Within GGA-PBE, C2 Si1 W1 in P3m1 (P3m1-ordered, unlike-pair fraction 12%) is found to have a density of electronic states g(E) within roughly 0.4 eV on either side of the Fermi level of 0.337 states/eV per atom.
Mo3 Nb1 S8 in P-6m2 (+1.5% [0001] uniaxial strain, lateral dimensions fixed) was studied in DFT-LDA, where its density of electronic states g(E) within roughly 0.4 eV on either side of the Fermi level equals 0.189 states/eV per atom.
N2 O1 Si1 Ti1 in Cc was studied in GGA-PBE, where its atomic volume equals 14 Å^3/atom.
AlCl3 in C2/m (+0.75% biaxial strain in the (001) plane) was studied in PBE+D3, where its atomic volume equals 23 Å^3/atom. As measured, unstrained AlCl3 (C2/m) has a volume of 22.09 Å³/atom (diffraction).
4H-silicon carbide (ε_biax = +1.5% in the (0001) plane) was studied in Tersoff (force field), where its strain energy equals 8.354 meV/atom and its mean in-plane normal stress in the tension-positive convention equals 8.384 GPa.
boron antimonide (BSb) in P-6m2 was studied in DFT-LDA (remark: doubtful: the gap is so narrow that the bands may be crossed or inverted), where its theoretical lowest direct band-gap energy E_dir equals 0.196 eV.
Hf5N5O2 in C2/m (-0.5% uniaxial strain along [010]) was studied in GGA-PBEsol, where its density of electronic states g(E) within roughly 0.4 eV on either side of the Fermi level equals 0.119 states/eV per atom, its strain energy equals 0.487 meV/atom and its stress along the uniaxial loading direction (positive for tension) equals -2.618 GPa.
Within GGA-PBEsol, CdAgPO4 in Cmcm (-0.5% biaxial strain in the (001) plane) is found to have a theoretical energy gap of 0.9 eV.